Computed values

Zr4SiC2P in P-6m2, (11-20) surface, 5.0 Å film
functional: HSE06
electron work function: 3.37 eV

PdTi₂N in R3̄m, (112̄0) slab, film thickness 7.3 Å
functional: PBEsol
electron work function: 3.56 eV

ZnHf₂C in Cmcm, (0 0 1) slab, film thickness 6.7 Å
functional: r2SCAN
electron work function: 4.02 eV

Fe2Ge, (10-10) film, about 11 Å thick, with Pt for the outermost Fe
functional: HSE06
remark: doubtful
electron work function: 4.88 eV

CrW₄Ta₃ in P4/mmm, (1 1 0) slab, film thickness 11.1 Å
functional: PBEsol
electron work function: 4.79 eV

PtCuZn3 in C2/c, (001) surface, 4.3 Å film
functional: AM05
electron work function: 4.43 eV

Ga₅AgMg₄ in P4/mmm, (1 0 1) slab, film thickness 6.0 Å
functional: HSE06
remark: doubtful: the cells may differ in a second way, such as a distortion that only some of them made, so their differences needn't come from the stated change
electron work function: 4.05 eV

CuIrBa in C2/m, (1 0 0) slab, film thickness 21.2 Å
functional: r²SCAN+SOC
electron work function: 2.39 eV

Cu₃RuY₄ in P4/mmm, (1 1 0) slab, film thickness 12.0 Å
functional: BEEF-vdW
electron work function: 3.53 eV

NbHf₄S₁₀ in C2/m, isolated sheet, 1 layer thick
functional: HSE12s
remark: doubtful
electron work function: 5.52 eV

TiGe, thin film exposing the (001) face, t ≈ 9 Å, outermost Ti atoms replaced with Hf
functional: WC
electron work function: 3.54 eV

Si₃C₂Ge in Cm, (0 1 0) slab, film thickness 9.3 Å
functional: LDA
electron work function: 4.59 eV

InRuSc in P6̄2m, (101̄0) slab, film thickness 4.4 Å
functional: LDA
electron work function: 3.88 eV

Cu₂Ag₃ in P4/nmm, (1 0 1) slab, film thickness 11.2 Å
functional: r2SCAN
electron work function: 4.23 eV

ScYTe in P4/nmm, (1 0 0) slab, film thickness 8.4 Å
functional: PBEsol
electron work function: 3.42 eV

ZnRh₂Ir in I4̄m2, (1 0 0) slab, film thickness 3.8 Å
functional: rev-vdW-DF2
electron work function: 5.12 eV

TlSe-type GaInSe₂, (1 0 0) slab, film thickness 12.2 Å
functional: TM
electron work function: 5.02 eV

Mo₅V₄ in C2/m, (1 1 0) slab, film thickness 7.4 Å
functional: HSE06
electron work function: 4.02 eV

AuY₂Mg in P4/mmm, (1 1 0) slab, film thickness 10.4 Å
functional: r²SCAN+D3(BJ)-ATM
electron work function: 3.61 eV

PtZr₂Si₂Ge, thin film exposing the (100) face, thickness ≈ 8 Å, indices referred to the ordered cell, Ta substituted for the outermost Ge
functional: PBEsol
electron work function: 4.21 eV

TiTa2NbC4 in P4mm, (110) surface, 4.4 Å film
functional: BEEF-vdW
remark: doubtful
electron work function: 3.63 eV

Ti2SnN, (11-20) film, about 8 Å thick (on the ordered crystal's own axes), with Pb for the outermost Sn
functional: vdW-DF-cx
electron work function: 3.28 eV

Zr₂Sb in I4/mmm, (1 0 0) slab, film thickness 10.2 Å
functional: TM
electron work function: 3.63 eV

V in Pm-3n, (001) surface, 11.2 Å film
functional: r2SCAN
electron work function: 4.31 eV
expt.: V (Im-3m): work function 4.3 eV